Calculated properties

Formula; Symmetry; System; Functional; Remark; Result; measured
Rb5AgO2Te; P4/mmm; Cd_{Ag}, 1 of 4 replaced; DD-PBE0; -; "calculated largest energy gap near the Fermi level 1.994 eV; net spin magnetic moment per cell 1 μB; maximum local spin moment 0.065 μB"; -
Cs2Li3Br5; C2/m; Se_{Br} (4-fold site), 1 of 15 replaced; DFT (PBEsol); -; "calculated largest energy gap near the Fermi level 2.717 eV; calculated energy gap between occupied and unoccupied states 0.760 eV"; -
In4AlPAs4; I-4m2; -; DFT (r2SCAN); -; "calculated largest energy gap near the Fermi level 0.670 eV; calculated energy gap between occupied and unoccupied states 0.670 eV"; -
SnSSe; P3m1; -; HSE06+D3(BJ); -; "calculated largest energy gap near the Fermi level 1.202 eV; calculated energy gap between occupied and unoccupied states 1.202 eV"; SnSSe (alloy, P-3m1): band gap 1.59 eV (nanostructure, diffuse reflectance)
alpha-NiMoO4; C2/m; Cr_{Ni} (site 2 of 2), 1 of 4 replaced; HSE03; -; "calculated largest energy gap near the Fermi level 2.807 eV; calculated energy gap between occupied and unoccupied states 0.000 eV; net spin magnetic moment per cell 8 μB; maximum local spin moment 2.468 μB"; undoped NiMoO4 (C2/m): optical gap 2.81 eV (powder, UV-Vis diffuse reflectance)
ZrSn2S3Se3; P3m1; -; rVV10; -; "calculated largest energy gap near the Fermi level 0.366 eV; calculated energy gap between occupied and unoccupied states 0.366 eV"; -
KInO2; R-3m; -; DFT (r2SCAN); -; "calculated largest energy gap near the Fermi level 2.842 eV; calculated energy gap between occupied and unoccupied states 2.842 eV"; -
SrZrO3; Pnma; Ca_{Sr}, 1 of 8 replaced; ωB97X; -; "calculated largest energy gap near the Fermi level 10.54 eV; calculated energy gap between occupied and unoccupied states 10.54 eV"; -
rock-salt BaO; Fm-3m; P_{O}, 1 of 16 replaced; DFT (PBEsol); -; "calculated largest energy gap near the Fermi level 1.130 eV; calculated energy gap between occupied and unoccupied states 0.000 eV"; undoped BaO (Fm-3m): band gap 4.2 eV (single crystal)
Cd5Se2Te3; Cm; P substituting for Se, 1 in 6; hybrid DFT (HSE06); doubtful: the k-mesh, or the interpolation on it, may be too coarse; calculated largest energy gap near the Fermi level 1.288 eV; undoped CdSe0.4Te0.6 (alloy): band gap 1.32 eV (minimum of gap versus composition)
PbTi3O7; P21/m; -; hybrid DFT (HSE06); -; "calculated largest energy gap near the Fermi level 3.409 eV; calculated energy gap between occupied and unoccupied states 3.409 eV"; -
chalcopyrite AgInS2; I-42d; Na_{Ag}, doped with 10% sodium; DFT (r2SCAN); -; "calculated largest energy gap near the Fermi level 0.928 eV; calculated energy gap between occupied and unoccupied states 0.928 eV"; undoped AgInS2 (chalcopyrite, I-42d): band gap 1.87 eV (300 K)
BaSrBiSbO6; R3; -; hybrid DFT (HSE06); -; "calculated largest energy gap near the Fermi level 3.102 eV; calculated energy gap between occupied and unoccupied states 3.102 eV"; -
Cs2AuBi; Cmcm; neutral Va_{Bi}, 32-atom supercell; DFT-LDA; -; "calculated largest energy gap near the Fermi level 0.764 eV; calculated energy gap between occupied and unoccupied states 0.000 eV"; -
Ba3W2O9; R-3m; Rb substituting for Ba (site 2 of 2), 1 in 6; hybrid DFT (HSE06); -; "calculated largest energy gap near the Fermi level 3.410 eV; calculated energy gap between occupied and unoccupied states 0.000 eV; net spin magnetic moment per cell 1 μB; maximum local spin moment 0.313 μB"; -
Ir4SnP11; Pmm2; near configuration; hybrid DFT (HSE06); -; "calculated largest energy gap near the Fermi level 0.210 eV; calculated energy gap between occupied and unoccupied states 0.000 eV"; -
MgCdO2; I-42d; -; DD-r²SCANH; -; "calculated largest energy gap near the Fermi level 3.722 eV; calculated energy gap between occupied and unoccupied states 3.722 eV"; -
Ag2HgSiSe2Te2; C2; Li_{Hg}, 1 of 4 replaced; r²SCAN+D3(BJ)-ATM; -; "calculated largest energy gap near the Fermi level 0.524 eV; calculated energy gap between occupied and unoccupied states 0.000 eV"; -
HfTiO4; Pnc2; neutral Ti interstitial, 24-atom cell; DFT (r2SCAN); -; "calculated largest energy gap near the Fermi level 2.667 eV; calculated energy gap between occupied and unoccupied states 0.000 eV"; HfTiO4 (orthorhombic, Pbcn): optical gap 3.42 eV (film, as deposited, indirect allowed transition, XPS Hf:Ti 0.48:0.52, optical absorption)
RaAg2SnS4; I222; -; hybrid DFT (HSE06); -; "calculated largest energy gap near the Fermi level 1.520 eV; calculated energy gap between occupied and unoccupied states 1.520 eV"; -
Mg3NiO4; Pm-3m; -; optPBE-vdW; -; "calculated largest energy gap near the Fermi level 1.209 eV; calculated energy gap between occupied and unoccupied states 1.209 eV"; -
SrAl2S4; Cccm; neutral Va_{Sr}, 28-atom supercell; hybrid DFT (HSE06); -; "calculated largest energy gap near the Fermi level 3.879 eV; calculated energy gap between occupied and unoccupied states 0.744 eV; net spin magnetic moment per cell 2 μB; maximum local spin moment 0.542 μB"; -
zircon-type HfSiO4; -; Ru_{Hf}, 1 of 8 replaced; DFT (PBEsol); -; "calculated largest energy gap near the Fermi level 1.569 eV; calculated energy gap between occupied and unoccupied states 0.579 eV"; undoped HfSiO4 (amorphous): band gap 6.0 eV
K3Ag3Sb2; R-3m; neutral Va_{Ag}, 32-atom supercell; hybrid DFT (HSE06); doubtful: a hybrid seldom loses a moment, so this one has probably kept a false state from its start; "calculated largest energy gap near the Fermi level 1.089 eV; calculated energy gap between occupied and unoccupied states 0.000 eV; net spin magnetic moment per cell 0.000 μB; maximum local spin moment 0.000 μB"; -
Hf2SnGeO8; Cmm2; Cl_{O} (site 4 of 4), 1 of 32 replaced; mBJ; -; "calculated largest energy gap near the Fermi level 3.982 eV; calculated energy gap between occupied and unoccupied states 0.000 eV"; -
macedonite (PbTiO3); -; Sr_{Ti}, 1 of 8 replaced; hybrid DFT (HSE06); -; "calculated largest energy gap near the Fermi level 3.117 eV; calculated energy gap between occupied and unoccupied states 0.000 eV"; -
ZrI2; -; neutral I vacancy (site 1 of 2) in a sheet, 36-atom cell; hybrid DFT (HSE06); -; "calculated largest energy gap near the Fermi level 0.671 eV; calculated energy gap between occupied and unoccupied states 0.671 eV; net spin magnetic moment per cell 1 μB; maximum local spin moment 0.477 μB"; -
In2PAs; P1; neutral P_{As} (site 2 of 2), 32-atom supercell; SCAN+rVV10; -; "calculated largest energy gap near the Fermi level 0.383 eV; calculated energy gap between occupied and unoccupied states 0.383 eV"; -
AgAlTe2; I-42d; P_{Ag}, 1 of 8 replaced; r²SCAN+rVV10; -; "calculated largest energy gap near the Fermi level 1.079 eV; calculated energy gap between occupied and unoccupied states 1.079 eV"; undoped AgAlTe2 (chalcopyrite, I-42d): band gap 2.27 eV (direct)
Ta2SnO6; C2/c; -; hybrid DFT (HSE06); -; "calculated largest energy gap near the Fermi level 3.077 eV; calculated energy gap between occupied and unoccupied states 3.077 eV"; -
La2OSeF2; R-3m; As_{Se}, 1 of 6 replaced; hybrid DFT (HSE06); -; "calculated largest energy gap near the Fermi level 1.777 eV; calculated energy gap between occupied and unoccupied states 0.776 eV; net spin magnetic moment per cell 1 μB; maximum local spin moment 0.626 μB"; -
SnWO5; C2; Bi_{Sn}, 1 of 4 replaced; hybrid DFT (HSE06); doubtful: a hybrid seldom loses a moment, so this one has probably kept a false state from its start; "calculated largest energy gap near the Fermi level 1.464 eV; calculated energy gap between occupied and unoccupied states 0.000 eV; net spin magnetic moment per cell 0.000 μB; maximum local spin moment 0.000 μB"; -